With PET-MAD-S 1.6 (machine-learned potential), we obtain for calcium osmium oxide (CaOsO3) in I4/mcm, No. 140 (+2.25% uniaxial deformation along [110], cell otherwise fixed) an energy relative to the unstrained cell of 4.176 meV/atom and a uniaxial stress, positive in tension of 5.027 GPa.
With PBE+rVV10L, we obtain for titanium niobium vanadium oxide (Ti2NbVO8) in Immm, No. 71 ((010) biaxial strain, ε = -1.6%) a density of states within about 0.4 eV of the Fermi level of 0.352 states/eV per atom, a spin polarisation near the Fermi level of 72.32 % and a largest spin moment on one atom of 1.456 μB.
With r²SCAN, we obtain for anti-NiAs-type NbN (+2% uniaxial deformation along [0001], cell otherwise fixed) a density of states within about 0.2 eV of the Fermi level of 0.181 states/eV per atom, a mean Fermi velocity of 3.960 10⁵ m/s, an energy relative to the unstrained cell of 8.187 meV/atom and a uniaxial stress, positive in tension of 12.36 GPa.
Calculations on the Ta-W compound Ta2W in Fmmm, No. 69 with DFT-LDA yield a volume of 16 Å³/atom.
With PET-OMat-S (machine-learned potential), we obtain for ceria (CeO2) in Fm-3m, No. 225 (uniaxial strain ∥ [110]: -1%) a volume of 14 Å³/atom. When unstrained CeO2 (Fm-3m) is measured, the volume is 13.18 Å³/atom (298 K, diffraction).
With BLYP, we obtain for barium lead zirconium oxide (BaPbZr2O6) in Amm2, No. 38 an electron effective mass of 0.74 m_e.
Calculations on PbGe2Te3 in P-3m1, No. 164 with PET-MAD-S 1.6 (machine-learned potential) yield a bulk modulus of 44 GPa.
With DFT-LDA, we obtain for SnSi3C2Ge2 in Cm, No. 8 ((010)-plane biaxial strain: +1%, cell clamped out of plane) a density of states within about 0.2 eV of the Fermi level of 0.255 states/eV per atom.